{"formula": "alpha-indium(I) chloride", "xc": "BEEF-vdW, with its ensemble's spread", "formation enthalpy [eV per atom]": -1.02, "experiment": "formation enthalpy = -186.2 kJ/mol (cubic, 298 K)"}
{"formula": "rock-salt europium telluride", "xc": "BEEF-vdW", "magnetic moment per atom [μB per atom]": 3.50}
{"formula": "orthorhombic La3CuO2S3", "sg": "Pnma, orthorhombic", "xc": "AM05", "calculated bandgap energy [eV]": 0.91}
{"formula": "zinc-blende aluminum phosphide", "xc": "r2SCAN+D3", "volume [Å³ per atom]": 20.3}
{"formula": "orthorhombic CsYCdSe3", "sg": "Cmcm, orthorhombic", "xc": "vdW-DF-cx", "formation enthalpy [eV per atom]": -1.41}
{"formula": "chalcopyrite copper iron sulfide", "xc": "rev-vdW-DF2", "volume [Å³ per atom]": 17.6, "experiment": "volume = 18.22 Å³/atom (diffraction)"}
{"formula": "rhombohedral In(OH)3 (indium hydroxide)", "sg": "R-3, rhombohedral", "xc": "HSE06", "calculated min. direct gap [eV]": 4.76, "experiment": "In(OH)3 (cubic, Im-3): band gap = 4.99 eV (powder, UV-vis diffuse reflectance)"}
{"formula": "antifluorite Li2Se", "sg": "Fm-3m", "xc": "BLYP", "formation enthalpy [eV per atom]": -1.40, "experiment": "formation enthalpy = -425.9 kJ/mol (298.15 K, bomb calorimetry)"}
{"formula": "wurtzite zinc oxide", "sg": "P63mc, hexagonal", "xc": "PBEsol", "remark": "without LO-TO splitting", "highest Γ-point phonon frequency [cm^-1]": 531, "experiment": "highest zone-centre phonon = 552 cm⁻¹ (the silent B1 mode, at 10 K, by inelastic neutron scattering, on a single crystal)"}
{"formula": "Heusler Mn2VAl", "sg": "Fm-3m, cubic", "xc": "PET-OMat (a learned potential that was trained on PBE), at its own relaxed structure and not DFT's", "volume [Å³ per atom]": 12.3}
{"formula": "tetragonal NaYTe4O10", "sg": "P42/nbc, tetragonal", "xc": "rVV10", "lattice parameter along the a axis [Å]": 8.989, "lattice constant c [Å]": 13.714, "experiment": "a = 8.934, c = 13.485 Å (298 K, diffraction)"}
{"formula": "NiAs-type PtSn", "sg": "P63/mmc", "xc": "LAK", "formation enthalpy [eV per atom]": -0.48, "experiment": "formation enthalpy = -117 kJ/mol (NiAs type, 298 K)"}
{"formula": "senarmontite (antimony trioxide)", "xc": "PET-OMat (a learned potential that was trained on PBE), at its own relaxed structure and not DFT's", "volume [Å³ per atom]": 18.9, "experiment": "volume = 17.17 Å³/atom (diffraction)"}
{"formula": "C14 HfMn2", "sg": "P63/mmc, hexagonal", "xc": "PBE", "formation enthalpy [eV per atom]": -0.24, "experiment": "formation enthalpy = -61 kJ/mol, or -0.21 eV per atom (give or take 0.021, by direct synthesis calorimetry)"}
{"formula": "hexagonal Ba3MgSb2O9", "sg": "P63/mmc, hexagonal", "xc": "r2SCANh", "lattice parameter along the a axis [Å]": 5.845, "lattice constant c [Å]": 14.416, "experiment": "a = 5.844, c = 14.409 Å (diffraction)"}
{"formula": "orthopyroxene-type manganese metagermanate", "xc": "r2SCANh", "volume [Å³ per atom]": 12.2, "experiment": "volume = 12.07 Å³/atom (diffraction)"}
{"formula": "NaCeP2Se6", "sg": "P21/c", "xc": "optB88-vdW", "lattice parameter along the a axis [Å]": 12.200, "cell length b [Å]": 7.719, "lattice constant c [Å]": 11.749, "crystallographic angle β [deg]": 111.72}
{"formula": "grossite calcium dialuminate", "xc": "r²SCAN", "calculated min. direct gap [eV]": 4.77}
{"formula": "filled skutterudite PrFe4P12", "xc": "revPBE", "formation enthalpy [eV per atom]": -0.56}
{"formula": "hexagonal YbAgGe", "sg": "P-62m, hexagonal", "xc": "PBE+D3", "C33 [GPa]": 106, "C44 [GPa]": 56.6, "C66 [GPa]": 34.5, "experiment": "C33 = 39.7 GPa (ZrNiAl type, single crystal, 4.2 K, ultrasonic phase comparison), C44 = 34.4 GPa (hexagonal, single crystal, 4.2 K, zero field, ultrasonic phase comparison), C66 = 25 GPa (single crystal, 4.2 K, zero magnetic field, ultrasonic phase comparison)"}
{"formula": "orthorhombic SrMgSnSe4", "sg": "Fdd2, orthorhombic", "xc": "vdW-DF3-opt2", "volume [Å³ per atom]": 28.6, "experiment": "volume = 28.47 Å³/atom (293 K, diffraction)"}
{"formula": "magnesium aluminate spinel", "xc": "optB86b-vdW", "incompressibility [GPa]": 189, "experiment": "bulk modulus = 191 GPa (normal spinel, powder)"}
{"formula": "tetragonal Na2Ti2As2O", "sg": "I4/mmm, tetragonal", "xc": "vdW-DF-cx", "formation enthalpy [eV per atom]": -1.30}
{"formula": "C40 chromium disilicide", "xc": "PET-OMat (a learned potential that was trained on PBE), at its own relaxed structure and not DFT's", "formation enthalpy [eV per atom]": -0.34, "experiment": "formation enthalpy = -23.1 kcal/mol (298 K)"}
{"formula": "Ba2V2Te2O11", "sg": "P21/m", "case": "on the r2SCAN structure", "xc": "PBEsol with ACBN0's U's", "calculated bandgap energy [eV]": 3.27}
{"formula": "siderite (FeCO3)", "sg": "R-3c", "xc": "r²SCAN", "C33 [GPa]": 132, "C44 [GPa]": 39.7, "C66 [GPa]": 53.1, "experiment": "C33 = 125 GPa (by Brillouin spectroscopy), C44 = 41 GPa (by Brillouin spectroscopy), C66 = 59 GPa (give or take 3, by Brillouin spectroscopy)"}
{"formula": "Na2B8O13", "sg": "P21/c", "xc": "r2SCAN+D3", "calculated bandgap energy [eV]": 6.26}
{"formula": "rhombohedral Ag5IO6 (silver orthoperiodate)", "sg": "R-3c, rhombohedral", "xc": "rVV10", "calculated bandgap energy [eV]": 0.00, "experiment": "band gap = 1.4 eV (optical)"}
{"formula": "monoclinic Rb2Zn3(SeO3)4", "sg": "P21/c, monoclinic", "case": "on the r2SCAN structure", "xc": "TASK", "calculated bandgap energy [eV]": 5.38}
{"formula": "monoclinic Ca4GdO(BO3)3 (GdCOB)", "sg": "Cm, monoclinic", "xc": "BLYP", "remark": "in its own antiferromagnetic order", "magnetic moment per atom [μB per atom]": 0.00}
{"formula": "tetragonal USi2 (uranium disilicide)", "sg": "I41/amd, tetragonal", "xc": "AM05", "spin moment per U atom [μB]": 0.00}
{"formula": "rock-salt sodium bromide", "sg": "Fm-3m, cubic", "xc": "revPBE", "total (electronic + ionic) dielectric constant": 8.4, "experiment": "static permittivity = 5.99 (at 2 MHz)"}